{"compound": "monoclinic CoAu3Cu", "space_group": "C2/c", "method": "PBEsol", "remark": "not the ground state", "atomic volume [Å³ per atom]": 14.7}
{"compound": "Mg2SnSiN4", "space_group": "I-42m", "system": "at 1.5 GPa", "method": "r²SCAN", "atomic volume [Å³ per atom]": 11.9}
{"compound": "cubic barium bismuth oxide (BaBiO3)", "space_group": "Pm-3m", "system": "at 4 GPa", "method": "mBEEF", "atomic volume [Å³ per atom]": 16.3, "measured": "BaBiO3 (C2/m) at ambient pressure: volume = 16.35 Å³/atom (diffraction)"}
{"compound": "trigonal ordered ZrS0.2Se1.8", "space_group": "P3m1", "system": "at 4.5 GPa", "method": "rVV10", "atomic volume [Å³ per atom]": 23.4}